{"compound": "Tl₂Fe₃S₄", "space_group": "No. 12", "system": "neutral Tl vacancy defect, 36-atom cell", "method": "r²SCAN", "mean outward NN displacement Δr around the defect [angstrom]": -0.137, "largest displacement of a host atom [angstrom]": 0.380}
{"compound": "Cd3Hg2STe4", "space_group": "P1", "system": "Al substituting for Cd (next to 4 Te), 1 in 9", "method": "GGA-PBEsol", "remark": "doubtful", "ΔE_sub [eV]": 0.40}
{"compound": "RbC₂N₂I₃", "space_group": "No. 59", "method": "HSEsol", "theoretical maximum gap around the Fermi energy [eV]": 4.082, "theoretical electronic gap between occupied and empty levels [eV]": 4.082}
{"compound": "CuHgSI (010) surface", "space_group": "No. 33", "system": "4.2 Å film", "method": "GGA-PBEsol", "surface energy γ [J/m^2]": 0.21}
{"compound": "Ti₂Te₂P", "space_group": "No. 166", "system": "nanosheet, 3 layers", "method": "LDA", "work function φ [eV]": 5.20}
{"compound": "Pd8Au2Te", "space_group": "C2/m", "system": "(110) surface, 11.6 Å film", "method": "optB88-vdW", "electronic DOS in a window of about ±0.2 eV centered on the Fermi energy [states/eV per atom]": 0.923}
{"compound": "Ta₂Mo₂CN₃", "space_group": "No. 156", "system": "neutral Mo vacancy defect (next to 6 N), 32-atom cell", "method": "MS2", "electronic DOS in a window of about ±0.4 eV centered on the Fermi energy [states/eV per atom]": 0.276}
{"compound": "La2Sc3", "space_group": "R-3m", "system": "(11-20) surface, 6.8 Å film", "method": "r²SCAN", "surface energy γ [J/m^2]": 1.06}
{"compound": "Ag2CdSiSeTe3", "space_group": "Cm", "method": "GGA-PBEsol", "remark": "doubtful: the gap is so narrow that the bands may be inverted", "average electron effective mass [m₀]": 0.06}
{"compound": "ZrTiO4", "space_group": "P-421m", "system": "(100) surface, 9.4 Å film", "method": "LDA", "theoretical direct band gap [eV]": 2.913, "experiment": "bulk ZrTiO4 (alloy, Pbcn): band gap = 3.65 eV (diffuse reflectance at room temperature)"}
{"compound": "KRuO₃", "space_group": "No. 148", "system": "neutral Ru vacancy defect, 70-atom cell, from the pure elements", "method": "r2SCAN+SOC", "remark": "doubtful: it includes the strain energy of another functional's geometry", "formation energy E_f [eV]": 4.30}
{"compound": "NiIn₂Te₄", "space_group": "No. 82", "system": "neutral Ni-on-In antisite (site 1 of 2), 35-atom cell", "method": "GGA-PBEsol", "electronic DOS in a window of about ±0.4 eV centered on the Fermi energy [states/eV per atom]": 0.697}